Compound  Symmetry  System  Theory  Remark  Enthalpy of formation [eV per atom]  expt.
TiVO4  Cmmm  -  PBE  -  -2.65  -
Ga3P2As  P3m1  -  PBE  -  -0.39  -
cubic silver orthophosphate  -  -  PBEsol  -  -1.06  formation enthalpy = -988.31 kJ/mol, or -1.2804 eV/atom
tetragonal Ta₃B₂  P4/mbm  -  LDA  doubtful: it includes the strain energy of another functional's geometry  -0.68  -
tetragonal InAgCs₂Cl₄F₂  I4/mmm  -  PET-MAD-S 1.6 (machine-learned potential)  -  -1.99  -
rhombohedral ZnSnSe₂  R3m  -  rev-vdW-DF2  doubtful: it includes the strain energy of another functional's geometry  -0.41  -
rhombohedral Hg₂PBr  R3m  -  PBE  doubtful: it includes the strain energy of another functional's geometry  -0.11  -
Cd2ZnSeTe2  P3m1  -  PET-OMat-S (machine-learned potential)  -  -0.51  -
TiCrC2  R-3m  -  PBE  doubtful  -0.40  -
rhombohedral Sn₃TiS₄Te₄  R3m  -  r2SCAN  doubtful: it includes the strain energy of another functional's geometry  -0.46  -
monoclinic Mo₂W₂S₅Se₃  Pm  -  PET-OMAD-S (machine-learned potential)  doubtful: it includes the strain energy of another functional's geometry  -0.83  -
triclinic SnZrGeSiO₈  P1̄  -  PBE  -  -2.13  -
orthorhombic Ni₇Pt₅Fe₄  Cmm2  -  PET-OMat-S (machine-learned potential)  -  -0.17  -
monoclinic tantalum ditelluride  C2/m  2D sheet, layer count 1  r2SCAN+D3(BJ)  -  -0.30  -
cubic Al₂RhOs  Fm3̄m  -  PBE  doubtful: it includes the strain energy of another functional's geometry  -0.74  -
rhombohedral Cd₂STe  R3m  -  PET-OMAD-S (machine-learned potential)  -  -0.46  -
trigonal Al₃Ga₂InP₆  P31m  -  PBEsol  -  -0.45  -
orthorhombic FeSc₃Y₃Sb₂  Amm2  -  AM05  doubtful: it includes the strain energy of another functional's geometry  -0.60  -
ScCoSi  Pnma  -  MACE-MPA-0 (machine-learned potential)  -  -0.84  -
hexagonal Fe₂SeTe  P6̄m2  -  PBE  -  0.01  -
rhombohedral BiTlSeTe  R3m  -  PET-MAD-S 1.6 (machine-learned potential)  -  -0.45  -
β-GaS  P63/mmc  sheet, 1 layer  PET-OMat-S (machine-learned potential)  doubtful: it includes the strain energy of another functional's geometry  -0.65  -
monoclinic Ge₅C₇  Cm  -  r2SCAN  -  0.79  -
orthorhombic BGaAlP₃  Imm2  -  SevenNet-l3i5+D3(BJ) (machine-learned potential)  -  -0.36  -
tetragonal PbSnS₂  P4/mmm  -  r2SCAN  doubtful: it includes the strain energy of another functional's geometry  -0.55  -
trigonal Al₂Ru₃Nb  P3̄m1  -  PET-MAD-S 1.6 (machine-learned potential)  -  -0.75  -
orthorhombic MoNbN₂  Pmm2  -  r2SCAN  doubtful: it includes the strain energy of another functional's geometry  -0.92  -
hexagonal SiO₂ (silica)  P6₂22  -  PBE+D3  doubtful: it includes the strain energy of another functional's geometry  -2.83  SiO2 (phase not stated): formation enthalpy = -910.9 kJ/mol (298 K)
FeB-type PtY  -  -  PET-MAD-S 1.6 (machine-learned potential)  -  -1.36  formation enthalpy = -208 kJ/mol, or -1.078 eV/atom (powder, direct synthesis calorimetry at 1473 K)
monoclinic SnHfS₂Se₂  P2/m  2D sheet, layer count 1  SevenNet-0+D3(BJ) (machine-learned potential)  -  -0.90  -
wurtzite SiGe  P6₃mc  -  PBE  -  0.04  -
Mo2Ga5  P4/mbm  -  LDA  doubtful: it includes the strain energy of another functional's geometry  -0.11  -